In experiments on MnS (rock salt, Fm-3m), the highest zone-centre phonon is 185 cm⁻¹ (infrared reflectance). When beta-MnS is calculated with vdW-DF2 (remark: without LO-TO splitting), the highest phonon wavenumber at q = 0 (without LO–TO splitting) is 260 cm⁻¹.
In experiments on KTaO3 (Pm-3m), the highest zone-centre phonon is 838 cm⁻¹ (cubic perovskite, 232 K, infrared reflectance). We ran LAK on KTaO3 (Pm-3m) (remark: without LO-TO splitting) and found that its highest phonon wavenumber at q = 0 (without LO–TO splitting) is 527 cm⁻¹.
We ran SCAN on WTe2 (Pmn2_1) (remark: without LO-TO splitting) and found that its highest phonon wavenumber at q = 0 (without LO–TO splitting) is 242 cm⁻¹.
In experiments on CdO (Fm-3m), the highest zone-centre phonon is 262 cm⁻¹ (rocksalt, infrared measurements). When CdO (Fm-3m) is calculated with PET-OMat, harmonic, on a structure that the potential relaxed and DFT didn't (remark: without LO-TO splitting), the highest phonon wavenumber at q = 0 (without LO–TO splitting) is 231 cm⁻¹.
We ran PBE0 on WOCl4 (I4) (remark: without LO-TO splitting) and found that its highest phonon wavenumber at q = 0 (without LO–TO splitting) is 897 cm⁻¹.
When V2AlC MAX phase (P63/mmc) is calculated with r²SCAN+D3 (remark: without LO-TO splitting), the highest phonon wavenumber at q = 0 (without LO–TO splitting) is 711 cm⁻¹.
Measurements on LaVO4 (P21/c) find a highest zone-centre phonon of 882 cm⁻¹ (single crystal, polarized Raman). When LaVO4 (P2_1/c) is calculated with r²SCAN+rVV10 (remark: without LO-TO splitting), the highest phonon wavenumber at q = 0 (without LO–TO splitting) is 900 cm⁻¹.
Experiment gives BaF2 (Fm-3m) a highest zone-centre phonon of 240.9 cm⁻¹ (fluorite, single crystal, 300 K, Raman spectroscopy). When cubic BaF2 (Fm-3m) is calculated with PBE0 (remark: without LO-TO splitting), the highest phonon wavenumber at q = 0 (without LO–TO splitting) is 237 cm⁻¹.